First-principles data

crystal; symmetry; system; theory; remark; result; experiment
LiNbFeSn; F-43m, cubic; +1% biaxial strain in the (001) plane; HSE; -; "calculated Eg (direct) 1.756 eV; strain energy 2.390 meV atom⁻¹; mean in-plane stress (negative in compression) 2.981 GPa"; -
V5Se4; I4/m, tetragonal; at 8 GPa; r²SCAN; -; density of states N(E) averaged over approximately EF ± 0.2 eV 0.627 states/eV per atom; -
Rb2AgAuCl5F; Fmm2; -; ωB97X; -; calculated band-gap energy 6.2 eV; -
carbon dioxide; P42/mnm, tetragonal; at 2 GPa; r2SCAN+D3(BJ); without LO-TO splitting; highest optical phonon frequency at Γ 2375 cm-1; CO2 (alpha-CO2 (cubic), Pa-3): highest zone-centre phonon = 2344 cm⁻¹ (film, 65 K, infrared transmission spectroscopy)
ZrVS3Se; Pm, monoclinic; +1.5% uniaxial strain along [010]; rVV10; -; "density of states N(E) averaged over approximately EF ± 0.2 eV 0.536 states/eV per atom; near-EF spin polarization 90.08 %; largest atomic spin magnetic moment 1.084 μB; strain energy 1.462 meV atom⁻¹; stress along the uniaxial loading direction (positive for tension) 1.280 GPa"; -
CoAgAu5; R3m, rhombohedral; no spin; r²SCAN; -; average volume per atom 17 A^3/atom; -
LiMg2AlSe4; I-4; -; HSE; -; calculated band-gap energy 3.7 eV; -
niobium disulfide; I41/a, tetragonal; -; MACE-MPA-0 (machine-learned potential); doubtful: it relaxed to a cell whose proportions differ from the given one's by over 8%; wavenumber of the lowest-lying optical phonon at the Brillouin zone centre (negative if imaginary) 19.19 cm-1; -
Hf2RuNiBi2; I-42d, tetragonal; -; SevenNet-0 (machine-learned potential); -; formation energy from the elements -0.4 eV atom⁻¹; -
Cs2NaSmCl6; Fm-3m, cubic; -; GGA-PBEsol; -; "lattice parameter a 10.75 angstrom; density ρ 3.488 g cm⁻³; average nearest-neighbor distance ⟨dNN⟩ 2.892 angstrom; shortest Cl–neighbor distance in the first coordination shell 2.658 angstrom; longest center-to-vertex distance in the Cl coordination polyhedron 2.716 angstrom"; a = 10.834 Å (cubic elpasolite, 300 K)
Ti2Cu3Ni; Cmmm, orthorhombic; -; GGA-PBEsol; without LO-TO splitting; highest optical phonon frequency at Γ 266 cm-1; -
MgZnGeO4; Cm, monoclinic; on the lattice of MgZnHfO4; r²SCAN; doubtful: a control may not isolate what it is meant to, or may not be quite as described; "threshold energy for strong absorption (10 per micrometer) 3.585 eV; reflectance at 589 nm 12.19 %; 589 nm refractive index 2.072; extinction coefficient at 589 nm 0.034; 193 nm refractive index 2.074; extinction coefficient at 193 nm 0.534"; -
Hf4Ru3Zn; P4/mmm, tetragonal; at 6 GPa; r²SCAN; -; "lattice parameter a 3.205 angstrom; length of lattice vector c 12.88 angstrom; density ρ 13.59 g cm⁻³; average nearest-neighbor distance ⟨dNN⟩ 2.772 angstrom; shortest Ru–neighbor distance in the first coordination shell 2.764 angstrom; longest center-to-vertex distance in the Ru coordination polyhedron 2.783 angstrom"; -
Cu3TeO3F3; R3, rhombohedral; -; SevenNet-0 (machine-learned potential); without LO-TO splitting; highest optical phonon frequency at Γ 496 cm-1; -
gold; Im-3m, cubic; -; GGA-PBEsol; -; average volume per atom 17 A^3/atom; Au (Fm-3m): volume = 16.88 Å³/atom (293 K, diffraction)
Ca2VO4; I4/mmm, tetragonal; on the lattice of Sr2VO4; MVS; -; calculated band-gap energy 0.0 eV; -
Zr3Se2; I4/mmm, tetragonal; -; rVV10; without LO-TO splitting; highest optical phonon frequency at Γ 233 cm-1; -
Zn3WN4; I-42m; -; HSE; -; calculated Eg (direct) 3.493 eV; -
Ti5Cu3Al2; P3m1, trigonal; -; TM; doubtful: it includes the strain energy of another functional's geometry; formation energy from the elements 0.0 eV atom⁻¹; -
Ag2AlBiO4; P2/m, monoclinic; -; SevenNet-0 (machine-learned potential); -; average volume per atom 15 A^3/atom; -
ordered TiSi0.5Ge0.5; C2/m, monoclinic; -; r²SCAN; -; formation energy from the elements -0.5 eV atom⁻¹; -
strontium pyrotantalate; Cmc21, orthorhombic; +3% biaxial strain in the (001) plane; GGA-PBEsol; doubtful; harmonic mean of the directional hole effective masses 1.827 m_0; -
Pd5Cu3; P4/mmm; -; OFR2; -; calculated band-gap energy 0.0 eV; -
cubic strontium disilicide; -; -; DFT-LDA; -; wavenumber of the lowest-lying optical phonon at the Brillouin zone centre (negative if imaginary) 62.15 cm-1; -